Within optPBE-vdW, tetragonal HfCuSn [P4/nmm, #129] is found to have an average volume per atom of 19.1 A^3/atom.
Within rev-vdW-DF2, trigonal beryllium selenide (BeSe) [P-3m1, #164] is found to have an average volume per atom of 18.4 A^3/atom.
anti-Ruddlesden-Popper Ca4Sb2O [I4/mmm] was studied in LDA, where its average volume per atom equals 23.9 A^3/atom. Measurements on it find a volume of 25.53 Å³/atom (diffraction).
Within r²SCAN, orthorhombic CaMg3O4 [Cmmm, #65] is found to have an average volume per atom of 10.4 A^3/atom.
Within PET-OMAD-S (machine-learned potential), monoclinic Ba9Te2Se [C2/m, #12] is found to have an average volume per atom of 53.8 A^3/atom.
Within r²SCAN+SOC, tetragonal RuPt [I4_1/amd, #141] is found to have an average volume per atom of 14.3 A^3/atom.
Within Tersoff (force field), tetragonal GeSi2 [I4_1/amd, #141] (under an applied pressure of 1.5 GPa) is found to have an average volume per atom of 20.5 A^3/atom.
Na2TlPSe4 [I-42m] was studied in PBEsol, where its average volume per atom equals 27.3 A^3/atom.
Within SevenNet-0 (machine-learned potential), B19 nitinol [Pmma, #51] is found to have an average volume per atom of 13.6 A^3/atom. Experimentally, TiNi (P21/m) has a volume of 13.73 Å³/atom (diffraction).
rhombohedral Mg2AuAl3 [R-3m, #166] was studied in PBEsol, where its average volume per atom equals 17.9 A^3/atom.
Within LDA, YScPt [P4/nmm] is found to have an average volume per atom of 21.6 A^3/atom.
orthorhombic Sn5Se3Te2 [Immm, #71] was studied in WC, where its average volume per atom equals 28.9 A^3/atom.
orthorhombic TiCrMo [Imma, #74] was studied in r²SCAN, where its average volume per atom equals 15.0 A^3/atom.
tetragonal Be4Se3S [I4mm, #107] was studied in HSE06+D3, where its average volume per atom equals 18.1 A^3/atom.
cubic ZrCu2Ga [Fm-3m, #225] was studied in PET-OMat-S (machine-learned potential), where its average volume per atom equals 15.1 A^3/atom.
Within SevenNet-0+D3(BJ) (machine-learned potential), MgZn3Si2O8 [Cm] is found to have an average volume per atom of 9.0 A^3/atom.
tetragonal In2SnS [I-42d, #122] (under uniaxial strain of +1.5% in the [110] direction) was studied in HSE06, where its average volume per atom equals 31.1 A^3/atom.
B2 RhZn was studied in PBEsol, where its average volume per atom equals 13.1 A^3/atom.
Within MACE-MPA-0+D3(BJ) (machine-learned potential), AgScS2 [P-4m2] is found to have an average volume per atom of 23.5 A^3/atom.
orthorhombic YPb2 [Cmcm, #63] (+1.5% isotropic strain within the (100) plane) was studied in vdW-DF3-opt2, where its average volume per atom equals 28.5 A^3/atom. Experiment gives unstrained YPb2 (Cmcm) a volume of 27.77 Å³/atom (diffraction).
Within r²SCAN, CaAsN [P21/m] is found to have an average volume per atom of 18.5 A^3/atom.
Within LDA, tetragonal MgGaP [P4/nmm, #129] is found to have an average volume per atom of 18.7 A^3/atom.
monoclinic In2BiSbSe4 [P2/m, #10] (+1.6% isotropic strain within the (001) plane) was studied in vdW-DF2, where its average volume per atom equals 32.9 A^3/atom.
triclinic MgGa2SeSTe2 [P1, #1] was studied in HSE06, where its average volume per atom equals 28.4 A^3/atom.
Within PET-MAD-S 1.6+D3(BJ) (machine-learned potential), RbMg4Sb3 [P4/mmm] (at 4 GPa) is found to have an average volume per atom of 26.7 A^3/atom.
Within PET-MAD-S 1.6 (machine-learned potential), trigonal Cd2ZnS3 [P3m1, #156] is found to have an average volume per atom of 23.4 A^3/atom.
Within r²SCAN, monoclinic Pb2Se3S [Pm, #6] is found to have an average volume per atom of 30.4 A^3/atom.
Within r²SCAN+rVV10, monoclinic iridium(III) bromide (IrBr3) [C2/m, #12] is found to have an average volume per atom of 26.2 A^3/atom. Experiment gives it a volume of 25.96 Å³/atom (diffraction).
Within r²SCAN, orthorhombic W3NbC2N2 [Pmm2, #25] is found to have an average volume per atom of 10.5 A^3/atom.
Within r²SCAN+rVV10, orthorhombic ZrRuAuZn [Pmmm, #47] is found to have an average volume per atom of 16.1 A^3/atom.
Within HSEsol, cinnabar-type mercury selenide is found to have an average volume per atom of 25.7 A^3/atom. Experiment gives HgSe (F-43m) a volume of 27.98 Å³/atom (diffraction).
Within MS-B86bl, tetragonal CaSn2Sb [P4/mmm, #123] is found to have an average volume per atom of 27.1 A^3/atom.